DFT results

Crystal	Symmetry	Method	Remark	Result	experiment
La3LuN4	Pm-3m	PET-OMat-S+D3(BJ) (machine-learned potential)	-	GH 79.38 GPa; isotropic Young's modulus in the Voigt–Reuss–Hill (VRH) scheme 199.1 GPa; highest Γ-point phonon frequency of the simulation cell 304.2 cm⁻¹; ν (Hill average) 0.254; polycrystalline longitudinal sound velocity 5.530 km/s; S-wave velocity of the polycrystalline material 3.176 km/s	-
WMo2N3	P-6m2	PET-MAD-S 1.6 (machine-learned potential)	-	GH 109.5 GPa; isotropic Young's modulus in the Voigt–Reuss–Hill (VRH) scheme 292.5 GPa; elastic stiffness constant C11 467.4 GPa; elastic stiffness constant C12 189.7 GPa; elastic stiffness constant C13 199.0 GPa; elastic stiffness constant C33 568.9 GPa	-
InGa5Al2P6Sb2	Fmm2	GFN1-xTB (tight binding)	-	GH 31.48 GPa; isotropic Young's modulus in the Voigt–Reuss–Hill (VRH) scheme 81.77 GPa; highest Γ-point phonon frequency of the simulation cell 371.0 cm⁻¹; energy relative to the composition-weighted average of Ga3AlP3Sb and In3AlP3Sb in their Pmm2 forms -72.04 meV per atom; ν (Hill average) 0.299; Vickers hardness (empirical model) 4.753 GPa	-
chalcopyrite CdGeAs2	I-42d	DFT (PBEsol)	-	GH 28.71 GPa; isotropic Young's modulus in the Voigt–Reuss–Hill (VRH) scheme 74.41 GPa; elastic stiffness constant C11 89.05 GPa; elastic stiffness constant C12 47.60 GPa; elastic stiffness constant C13 48.52 GPa; elastic stiffness constant C33 80.13 GPa	shear modulus 29.5 GPa, Young's modulus 74 GPa, C11 98 GPa (single crystal), C12 60.5 GPa (single crystal), C13 59.7 GPa (chalcopyrite, single crystal, 290 K, ultrasonic wave velocity), C33 86.6 GPa (single crystal)
Ba2MnO3	C2/c	rigid-ion Morse (force field)	not the ground state	GH 27.30 GPa; isotropic Young's modulus in the Voigt–Reuss–Hill (VRH) scheme 71.13 GPa; ν (Hill average) 0.303; polycrystalline longitudinal sound velocity 4.109 km/s; S-wave velocity of the polycrystalline material 2.186 km/s; θD from elastic constants 276.0 K	-
Sb4S3Se3	P2_1/m	PBE+D3(BJ)	-	GH 16.96 GPa; isotropic Young's modulus in the Voigt–Reuss–Hill (VRH) scheme 43.31 GPa; ν (Hill average) 0.277	-
RhIrO4	Cmmm	SevenNet-0 (machine-learned potential)	-	GH 73.00 GPa; isotropic Young's modulus in the Voigt–Reuss–Hill (VRH) scheme 199.4 GPa	-
rock-salt YSb	Fm-3m	MACE-MPA-0 (machine-learned potential)	-	GH 35.31 GPa; isotropic Young's modulus in the Voigt–Reuss–Hill (VRH) scheme 88.09 GPa; elastic stiffness constant C11 138.0 GPa; elastic stiffness constant C12 18.18 GPa; elastic stiffness constant C44 24.41 GPa; ν (Hill average) 0.247	-
Ba2SrSn3O9	P-3m1	rigid-ion Morse (force field)	-	GH 91.87 GPa; isotropic Young's modulus in the Voigt–Reuss–Hill (VRH) scheme 229.9 GPa; highest Γ-point phonon frequency of the simulation cell 808.4 cm⁻¹; energy relative to the composition-weighted average of BaSnO3 and SrSnO3 in their Pm-3m forms 1.451 meV per atom	-
Au3Cd2	C2/m	SevenNet-0 (machine-learned potential)	-	GH 7.49 GPa; isotropic Young's modulus in the Voigt–Reuss–Hill (VRH) scheme 21.86 GPa	-
Lu4SO5	C2	MACE-MPA-0+D3(BJ) (machine-learned potential)	-	GH 48.68 GPa; isotropic Young's modulus in the Voigt–Reuss–Hill (VRH) scheme 129.1 GPa; highest Γ-point phonon frequency of the simulation cell 576.7 cm⁻¹; energy relative to the composition-weighted average of Lu2S3 and Lu2O3 in their R-3c forms 96.68 meV per atom; ν (Hill average) 0.326; polycrystalline longitudinal sound velocity 4.541 km/s	-
Ta3Ge4Si2	C2	PET-OMat-S (machine-learned potential)	-	GH 102.7 GPa; isotropic Young's modulus in the Voigt–Reuss–Hill (VRH) scheme 253.7 GPa; ν (Hill average) 0.236; polycrystalline longitudinal sound velocity 5.356 km/s; S-wave velocity of the polycrystalline material 3.150 km/s; θD from elastic constants 413.7 K	-